Calculated properties

Task: estimate the PBEsol+D3 result for AgAlB4 in Immm, #71.
Answer: average DOS within approximately ±0.2 eV of the Fermi level 0.181 states/eV per atom

Task: estimate the AM05 result for AgZr in P-3m1, #164.
Answer: average DOS within approximately ±0.2 eV of the Fermi level 0.883 states/eV per atom

Task: estimate the DFT-LDA result for LaAgAs in P63/mmc, #194.
Answer: average DOS within approximately ±0.2 eV of the Fermi level 0.880 states/eV per atom

Task: estimate the MS2 result for VTa3Nb2C3 in P3m1 (remark: doubtful).
Answer: average DOS within approximately ±0.2 eV of the Fermi level 0.304 states/eV per atom

Q: What does AM05 give for Ni3CuSi2 in P6/mmm, #191?
A: The average DOS within approximately ±0.2 eV of the Fermi level is 0.482 states/eV per atom.

Task: estimate the HSE06 hybrid DFT result for Hf2Nb2CN2 in Imm2, #44.
Answer: average DOS within approximately ±0.2 eV of the Fermi level 0.246 states/eV per atom, polycrystalline shear modulus in the Voigt-Reuss-Hill approximation 149.4 GPa, Hill Young's modulus EH 375.0 GPa, ν (Hill average) 0.255, polycrystalline P-wave velocity 6.472 km s⁻¹ and transverse sound velocity vt of the polycrystalline aggregate 3.709 km s⁻¹

Task: estimate the DFT (PBEsol) result for TiAl2 in P6/mmm, #191.
Answer: average DOS within approximately ±0.2 eV of the Fermi level 1.029 states/eV per atom and average band velocity magnitude at EF 2.488 10⁵ m/s

Task: estimate the vdW-DF3-opt2 result for NbNi2Si3 in P-4m2, #115 (in the VNi2Si3 lattice).
Answer: average DOS within approximately ±0.2 eV of the Fermi level 0.485 states/eV per atom

Task: estimate the r2SCAN meta-GGA result for NbRhAg2 in P4/mmm, #123.
Answer: average DOS within approximately ±0.2 eV of the Fermi level 0.901 states/eV per atom and average band velocity magnitude at EF 3.934 10⁵ m/s

Q: What does DFT (PBEsol) give for Zr3FeO in Pm-3m, #221 (in the Zr3TiO lattice)?
A: The average DOS within approximately ±0.2 eV of the Fermi level is 1.007 states/eV per atom, the electron spin polarization in an energy window around EF is -28.46 % and the highest spin moment of any atom is 2.649 μ_B.

Q: What does PBEsol+SOC give for L21 TaCo2Al (-1.5% uniaxial deformation along [110])?
A: The average DOS within approximately ±0.2 eV of the Fermi level is 0.487 states/eV per atom, the highest spin moment of any atom is 0.957 μ_B and the magnitude of the largest atomic orbital magnetic moment is 0.053 μ_B.
Experimentally, unstrained TaCo2Al (Fm-3m) has an ordered moment of 0.75 μB (for Co).

Task: estimate the DFT (PBEsol) result for Ru2CuAl3 in Amm2, #38.
Answer: average DOS within approximately ±0.2 eV of the Fermi level 0.450 states/eV per atom, polycrystalline shear modulus in the Voigt-Reuss-Hill approximation 86.88 GPa, Hill Young's modulus EH 224.0 GPa, directionally averaged bare plasma frequency 4.371 eV, ρ × λ (directional average) 13.20 10⁻¹⁶ Ω m² and ν (Hill average) 0.289

Task: estimate the r2SCAN meta-GGA result for RuRh2Ga3 in P4/mmm.
Answer: average DOS within approximately ±0.2 eV of the Fermi level 0.265 states/eV per atom, directionally averaged bare plasma frequency 4.808 eV, in-plane Drude plasma frequency 4.868 eV, c-axis Drude plasma frequency 4.685 eV, ρ × λ (directional average) 16.40 10⁻¹⁶ Ω m² and ρ0λ within the basal plane 15.92 10⁻¹⁶ Ω m²

Q: What does r2SCAN meta-GGA give for LaSb2B2N in I4/mmm, #139?
A: The average DOS within approximately ±0.2 eV of the Fermi level is 0.281 states/eV per atom, the directionally averaged bare plasma frequency is 6.165 eV, the in-plane Drude plasma frequency is 7.268 eV, the c-axis Drude plasma frequency is 2.890 eV, the ρ × λ (directional average) is 12.93 10⁻¹⁶ Ω m² and the ρ0λ within the basal plane is 9.388 10⁻¹⁶ Ω m².

Q: What does r2SCAN meta-GGA give for Al4GaN4As in Imm2, #44?
A: The average DOS within approximately ±0.2 eV of the Fermi level is 0.099 states/eV per atom.

Task: estimate the r2SCAN meta-GGA result for YCo2Sn in Fm-3m, #225.
Answer: average DOS within approximately ±0.2 eV of the Fermi level 0.887 states/eV per atom, average band velocity magnitude at EF 2.583 10⁵ m/s, electron spin polarization in an energy window around EF -34.49 % and highest spin moment of any atom 0.980 μ_B